DFT-PBEsol gives Pb3ZrNb2O9 (space group Cmmm) ((001) biaxial strain, ε = +0.8%) an atomic volume of 13.7 Å³ per atom. GW (G₀W₀@PBE) predicts that ordered SnS1.5Se0.5 (space group P3m1) ((0001) biaxial strain, ε = +1%) has a calculated energy gap of 1.39 eV. DFT-PBE predicts that Ca2GaVO6 (space group P21/c) has an atomic volume of 11.2 Å³ per atom. DFT-PBE predicts that rhombohedral BiAlO3 has a calculated smallest direct gap of 3.006 eV. DFT-PBEsol predicts that Sn3N4 (space group P31c) has a conduction-band effective mass of 0.10 m0. DFT-PBE gives ordered Ga0.5Al1.5AsN3 (space group P3m1) (remark: doubtful) an average DOS within approximately ±0.4 eV of the Fermi level of 0.255 states/eV per atom. DFT-PBE gives Ruddlesden–Popper Sr4V3O10 an average DOS within approximately ±0.4 eV of the Fermi level of 0.328 states/eV per atom, a degree of spin polarisation around EF of 23.82 % and a highest spin magnetic moment among all atomic sites of 0.434 μ_B. PW91 predicts that rock-salt YSb (space group Fm-3m) has an atomic volume of 29.8 Å³ per atom. Experimentally, it has a volume of 29.28 Å³/atom (diffraction). SevenNet-0 (machine-learned potential) predicts that Zn3SeTe2 (space group P3m1) ((0001) biaxial strain, ε = -2%) has an atomic volume of 26.9 Å³ per atom. DFT-PBEsol gives CoNiGeSi (space group Pmc21) (-2% [001] uniaxial strain) an a of 3.314 angstrom, a length of lattice vector b of 5.762 angstrom, a c-axis lattice parameter of 5.134 angstrom, a crystal density of 7.396 g/cm^3, a mean NN distance of 2.279 angstrom and a d_min(Ge–first shell) of 2.310 angstrom. vdW-DF-C09 gives CuSe (space group Cmcm) (+0.8% biaxial strain in the (001) plane) an average DOS within approximately ±0.4 eV of the Fermi level of 0.411 states/eV per atom, a strain energy of 1.687 meV/atom and an average in-plane stress (tensile positive) of 1.434 GPa. r²SCAN0 gives Bi2SeTe2 (space group R3m) a calculated energy gap of 1.49 eV. In the lab, Bi2SeTe2 (kawazulite, rhombohedral tetradymite-type, R-3m) shows a band gap of 0.28 eV (295 K, infrared transmission). DFT-PBE gives Ir2PtNiSi4 (space group Pm) (+4.5% uniaxial strain along [001]) an average DOS within approximately ±0.2 eV of the Fermi level of 0.287 states/eV per atom, a strain energy of 16.28 meV/atom and a tension-positive uniaxial stress of 7.985 GPa. DFT-PBEsol predicts that MgH2 (space group Pnma) has a ΔEf of -0.16 eV per atom. Experimentally, MgH2 (rutile, P42/mnm) has a formation enthalpy of -75 kJ/mol. DFT-PBEsol gives MoN (space group P63/mmc) (+0.8% [0001] uniaxial strain) an a of 2.827 angstrom, a c-axis lattice parameter of 11.40 angstrom, a crystal density of 9.253 g/cm^3, a mean NN distance of 2.151 angstrom, a d_min(Mo–first shell) of 2.135 angstrom and a d_max from Mo to its first coordination shell of 2.200 angstrom. Measurements on unstrained MoN (phase not stated) find a density of 9180 kg/m³. PET-OMat-S (machine-learned potential) gives LiAgCuTe2 (space group C2/m) a ΔEf of -0.14 eV per atom.